Calculated properties

In the lab, InKSe2 (C2/c) shows a band gap of 2.71 eV (film, UV/visible spectroscopy). We ran r2SCAN+D4 on InKSe₂ [I4̄2d, no. 122] ((001) plane strained biaxially by -2%) and found that its computed band gap is 1.97 eV.

We ran HSEsol on Ti₃SrBa₂O₉ [P3m1, no. 156] and found that its computed band gap is 3.83 eV.

In the lab, Si0.5Ge0.5 (alloy, amorphous) shows an optical gap of 1.45 eV (film, hydrogenated a-Si,Ge:H, about 50 at.% Ge, glow discharge, Tauc plot). When SiGe [P3m1] (at 3 GPa) is calculated with HSE06, the computed band gap is 0.89 eV.

When ordered HgS₀.₅Se₀.₅ [Cm, no. 8] is calculated with vdW-DF-C09, the computed band gap is 0.00 eV.

When MgGeSb₂ [R3m, no. 160] is calculated with PBEsol, the computed band gap is 0.00 eV.

When unstrained TiBaO3 (Pm-3m) is measured, the band gap is 3.41 eV (thermal gap from high-temperature equilibrium conductivity (above 600 C), conductivity minimum vs PO2). We ran PBE on cubic TiBaO₃ [Pm3̄m, no. 221] ((110) plane strained biaxially by +0.8%) and found that its computed band gap is 1.76 eV.

When ordered Ge₀.₂₅Si₀.₇₅ [C2/m, no. 12] is calculated with PBEsol, the computed band gap is 0.42 eV.

When ordered In₀.₅Ga₀.₅Te [P3̄m1, no. 164] is calculated with HSE06, the computed band gap is 0.65 eV.